Calculated properties

With PBEsol, we obtain for CsMgF₃ (cesium magnesium fluoride) (space group Pm3̄m) ((001)-plane biaxial strain: +2.4%) a lowest optical phonon frequency at Γ (imaginary shown as negative) of 140.7 cm-1, an average electronic part of the relative permittivity of 2.468, a long-wavelength index of refraction (isotropic average) of 1.571 and a n_e − n_o of 0.000.

Calculations on SrTiO₃ (strontium titanate) (space group P4mm) with PBE (remark: without LO-TO splitting) yield an ω_max(Γ) of 549 cm-1. Measurements on SrTiO3 (cubic perovskite, Pm-3m) find a highest zone-centre phonon of 544 cm⁻¹ (single crystal, 300 K, infrared ellipsometry).

Calculations on ordered ZnSe₀.₅Te₀.₅ (space group P3m1) (strained +1.5% in shear between [11̄00] and [0001]) with PBEsol yield an energy relative to the unstrained structure of 0.367 meV per atom and a shear stress of 0.311 GPa.

With PBE+U, we obtain for marinite Li₂FeS₂O₈ an a of 5.058 Å, a length of lattice vector b of 8.267 Å, a c lattice constant of 8.996 Å and an angle between the a and c axes of the conventional cell of 121.7 °. Experimentally, it has a = 4.989, b = 8.206, c = 8.829 Å (powder diffraction, on the paper's own axes).

Calculations on rhombohedral bismuth ferrite (space group R3c) ((0001)-plane biaxial strain: +1.2%) with PBEsol yield a theoretical minimum direct energy gap of 0.861 eV.

Calculations on LuNbSi₂ (space group Pmc2₁) with PBE yield a DOS within ~0.2 eV of E_F of 0.265 states/eV per atom.

With rev-vdW-DF2, we obtain for HfNbSe4 (space group R-3m) (at 6 GPa) a DOS within ~0.2 eV of E_F of 0.680 states/eV per atom.

With PBEsol, we obtain for GaAl₂As₃ (space group P3m1) a V/N of 22.8 Å³/atom.